DFT results

According to r2SCAN, L12 Ir3Ta (space group Pm-3m, cubic) has a density of states N(E) averaged over approximately EF ± 0.2 eV of 0.316 states/eV per atom and an average Fermi velocity of 6.603 10⁵ m/s.

At the r2SCAN+SOC level, Ag2AuSn (space group P-6m2, hexagonal) shows a density of states N(E) averaged over approximately EF ± 0.2 eV of 0.282 states/eV per atom and an average Fermi velocity of 11.71 10⁵ m/s.

At the PW91 level, CHf2O (space group P-3m1, trigonal) (lattice fixed to that of Hf2CN) shows a density of states N(E) averaged over approximately EF ± 0.2 eV of 0.234 states/eV per atom and an average Fermi velocity of 4.128 10⁵ m/s.

According to PBEsol, fcc Li has a density of states N(E) averaged over approximately EF ± 0.2 eV of 0.497 states/eV per atom, an average Fermi velocity of 7.953 10⁵ m/s, an isotropically averaged Drude plasma energy of 6.637 eV and a directionally averaged resistivity–mean free path product of 9.417 10⁻¹⁶ Ω m². Experimentally, Li (Im-3m) has a plasma energy of 6.4 eV (Drude fit to optical data).

At the PBE level, CNNbV (space group P3m1, trigonal) shows a density of states N(E) averaged over approximately EF ± 0.2 eV of 0.530 states/eV per atom and an average Fermi velocity of 3.526 10⁵ m/s.

According to optB88-vdW, bcc Ta (biaxial ε∥ = +0.75%, (001) plane) has a density of states N(E) averaged over approximately EF ± 0.2 eV of 1.378 states/eV per atom, an average Fermi velocity of 5.835 10⁵ m/s, an E_strain of 1.422 meV per atom and a mean in-plane stress σ∥ (positive = tensile) of 1.590 GPa.

At the rSCAN level, C2MoSi (space group P-4m2, tetragonal) shows a density of states N(E) averaged over approximately EF ± 0.2 eV of 0.685 states/eV per atom and an average Fermi velocity of 3.750 10⁵ m/s.

At the r2SCAN level, L12 GeNi3 (P = 8 GPa) (remark: doubtful) shows a density of states N(E) averaged over approximately EF ± 0.2 eV of 0.468 states/eV per atom.

According to PBEsol, B2 AlRu (P = 6 GPa) has a density of states N(E) averaged over approximately EF ± 0.2 eV of 0.745 states/eV per atom, an average Fermi velocity of 5.859 10⁵ m/s, a GH of 126.6 GPa, a Hill-averaged Young's modulus of 324.2 GPa, a second-order elastic constant C11 of 377.2 GPa and a second-order elastic constant C12 of 180.9 GPa. Experimentally, AlRu (Pm-3m) at ambient pressure has a shear modulus of 106 GPa (polycrystal, experimental column of Table 8) and a Young's modulus of 267 GPa.

At the PBE level, MoP (space group P-6m2, hexagonal) shows a density of states N(E) averaged over approximately EF ± 0.2 eV of 0.405 states/eV per atom and an average Fermi velocity of 6.043 10⁵ m/s.

According to LAK, fluorite-type Ga2Pt (space group Fm-3m, cubic) (lattice fixed to that of PtAl2) has a density of states N(E) averaged over approximately EF ± 0.2 eV of 0.344 states/eV per atom and an average Fermi velocity of 11.56 10⁵ m/s.

At the PBE level, GeLiSc (space group P63mc, hexagonal) shows a density of states N(E) averaged over approximately EF ± 0.2 eV of 0.236 states/eV per atom.

According to PBE, AgAu2In (space group P3m1, trigonal) (remark: doubtful) has a density of states N(E) averaged over approximately EF ± 0.2 eV of 0.240 states/eV per atom.

At the PBE level, LiGa (space group Fd-3m) (remark: doubtful) shows a density of states N(E) averaged over approximately EF ± 0.2 eV of 0.128 states/eV per atom and an isotropically averaged Drude plasma energy of 2.943 eV.

At the PBEsol level, C2HfTa (space group P-6m2, hexagonal) shows a density of states N(E) averaged over approximately EF ± 0.2 eV of 0.279 states/eV per atom and an average Fermi velocity of 6.159 10⁵ m/s.

According to AM05, AuCu3-type YIn3 (space group Pm-3m) has a density of states N(E) averaged over approximately EF ± 0.2 eV of 0.472 states/eV per atom.

According to LDA, Rh (P = 10 GPa) has a density of states N(E) averaged over approximately EF ± 0.2 eV of 1.207 states/eV per atom and an average Fermi velocity of 6.462 10⁵ m/s.

According to PBE, HfTaNb2N4 (space group P-6m2) has a density of states N(E) averaged over approximately EF ± 0.2 eV of 0.194 states/eV per atom.

At the PBE level, CMo2N2Ta (space group P3m1, trigonal) (lattice fixed to that of TaNb2CN2) shows a density of states N(E) averaged over approximately EF ± 0.2 eV of 0.341 states/eV per atom.

At the MS2 level, CuGeLi2 (space group F-43m, cubic) shows a density of states N(E) averaged over approximately EF ± 0.2 eV of 0.252 states/eV per atom and an average Fermi velocity of 9.605 10⁵ m/s.

At the r2SCAN level, MoNb (space group Cmme, orthorhombic) shows a density of states N(E) averaged over approximately EF ± 0.2 eV of 0.639 states/eV per atom, an average Fermi velocity of 6.438 10⁵ m/s, a GH of 76.34 GPa, a Hill-averaged Young's modulus of 205.2 GPa, an isotropically averaged Drude plasma energy of 7.457 eV and a directionally averaged resistivity–mean free path product of 7.048 10⁻¹⁶ Ω m².

According to PBE, Al2Li3 (space group R-3m, rhombohedral) has a density of states N(E) averaged over approximately EF ± 0.2 eV of 0.199 states/eV per atom.

At the PBE level, CsCl-type GaRu shows a density of states N(E) averaged over approximately EF ± 0.2 eV of 0.959 states/eV per atom and an average Fermi velocity of 4.534 10⁵ m/s.

At the LDA level, B2 AlCo (biaxial ε∥ = +1.5%, (111) plane) shows a density of states N(E) averaged over approximately EF ± 0.2 eV of 0.455 states/eV per atom, an average Fermi velocity of 3.139 10⁵ m/s, an E_strain of 6.968 meV per atom and a mean in-plane stress σ∥ (positive = tensile) of 6.755 GPa.

At the optB88-vdW level, Ga3Zr (space group I4/mmm, tetragonal) (lattice fixed to that of TiGa3) shows a density of states N(E) averaged over approximately EF ± 0.2 eV of 0.266 states/eV per atom and an average Fermi velocity of 7.490 10⁵ m/s.

At the LDA level, MoN3TiZr (space group I4mm, tetragonal) shows a density of states N(E) averaged over approximately EF ± 0.2 eV of 0.498 states/eV per atom.

According to PBE, WC-type NNb (biaxial ε∥ = +2%, (11-20) plane) has a density of states N(E) averaged over approximately EF ± 0.2 eV of 0.107 states/eV per atom, an E_strain of 18.34 meV per atom and a mean in-plane stress σ∥ (positive = tensile) of 13.05 GPa.

According to PBEsol, CSc2 (space group P-3m1, trigonal) has a density of states N(E) averaged over approximately EF ± 0.2 eV of 0.894 states/eV per atom, an average Fermi velocity of 2.161 10⁵ m/s, an isotropically averaged Drude plasma energy of 2.760 eV, an intraband plasma energy for polarisation parallel to the basal plane of 3.146 eV, a ħω_p,c of 1.748 eV and a directionally averaged resistivity–mean free path product of 15.21 10⁻¹⁶ Ω m².

According to r2SCAN+D4, Tl (space group P63/mmc, hexagonal) (P = 0.5 GPa) has a density of states N(E) averaged over approximately EF ± 0.2 eV of 0.407 states/eV per atom and an average Fermi velocity of 11.50 10⁵ m/s.

According to LDA, NbW3 (space group P4/mmm, tetragonal) has a density of states N(E) averaged over approximately EF ± 0.2 eV of 0.379 states/eV per atom and an average Fermi velocity of 8.060 10⁵ m/s.

At the vdW-DF level, As2CaPd2 (space group I4/mmm, tetragonal) shows a density of states N(E) averaged over approximately EF ± 0.2 eV of 0.419 states/eV per atom.

At the PBEsol level, AlLi2Ti (space group Fm-3m, cubic) shows a density of states N(E) averaged over approximately EF ± 0.2 eV of 0.573 states/eV per atom, an average Fermi velocity of 3.379 10⁵ m/s, a GH of 49.10 GPa, a Hill-averaged Young's modulus of 116.4 GPa, a second-order elastic constant C11 of 95.49 GPa and a second-order elastic constant C12 of 44.83 GPa.